Computed values

Crystal & Theory & Result & experiment \\
\hline
Cr2AlC MAX phase & r2SCAN+D4 & E_f -0.15 eV atom⁻¹ & - \\
M'-YTaO4 & PBEsol & mean atomic volume 12.1 Å³/atom & volume = 12.21 Å³/atom (diffraction) \\